Simulation summary

In experiments on ZrSi2 (Cmcm), the formation enthalpy is -162 kJ/mol. ZrSi2 (Cmcm) was studied in PET-MAD (a learned potential that was trained on r2SCAN), at its own relaxed structure and not DFT's, where its ΔE_f equals -0.66 eV per atom.
When AgI (F-43m) is measured, the formation enthalpy is -14.91 kcal/mol (zinc blende (γ)). AgI (F4̄3m) was studied in r2SCANh, where its ΔE_f equals -0.37 eV per atom.
In the lab, Ti5Ge3 (P63/mcm) shows a formation enthalpy of -558 kJ/mol (give or take 0.052, by the third law with an estimated entropy, at 298 K, by Knudsen effusion mass spectrometry). Ti₅Ge₃ (P6₃/mcm) was studied in PET-MAD (a learned potential that was trained on r2SCAN), at its own relaxed structure and not DFT's, where its ΔE_f equals -0.76 eV per atom.
Within HSE06, La₅Ge₃ (P6₃/mcm) is found to have a ΔE_f of -0.83 eV per atom.
TiCu₃LiS₄ (P4̄3m) was studied in PBE, where its ΔE_f equals -0.85 eV per atom.
Ni3Sn-type InSc₃ was studied in PBE0, where its ΔE_f equals -0.35 eV per atom.
When IrSb3 (Im-3) is measured, the formation enthalpy is -182 kJ/mol (powder, high-temperature direct synthesis calorimetry). Within LAK, IrSb₃ (Im3̄) is found to have a ΔE_f of -0.39 eV per atom.
Os₄CeP₁₂ (Im3̄) was studied in SCAN, where its ΔE_f equals -0.69 eV per atom.
Experimentally, LiH (Fm-3m) has a formation enthalpy of -21.6 kcal/mol (298 K, calorimetry). rocksalt LiH was studied in vdW-DF3-opt2, where its ΔE_f equals -0.49 eV per atom.
Within revPBE+D3, lillianite (Bi₂Pb₃S₆) is found to have a ΔE_f of -0.54 eV per atom.
Within r2SCAN+rVV10, ZrTe3O8 (Ia-3) is found to have a ΔE_f of -1.80 eV per atom.
When RhGe (Pnma) is measured, the formation enthalpy is -110 kJ/mol (by direct synthesis calorimetry). Within PET-OMATPES (a learned potential that was trained on r2SCAN), at its own relaxed structure and not DFT's, MnP-type RhGe is found to have a ΔE_f of -0.56 eV per atom.
In experiments on YbCl2 (Pbca), the formation enthalpy is -191.1 kcal/mol (298 K). Within SCAN, YbCl2 (Pbca) is found to have a ΔE_f of -2.59 eV per atom.
Measurements on ZrCaO3 (Pnma) find a formation enthalpy of -1776 kJ/mol (powder, 298.15 K, hydrofluoric acid solution calorimetry). Within PBE0, cubic perovskite ZrCaO₃ is found to have a ΔE_f of -3.26 eV per atom.
Within PBE, Cu₂Y (Imma) is found to have a ΔE_f of -0.28 eV per atom.
When KCN (Fm-3m) is measured, the formation enthalpy is -113 kJ/mol (298 K). orthorhombic KCN (Pmmn) was studied in PBE+D3, where its ΔE_f equals -0.30 eV per atom.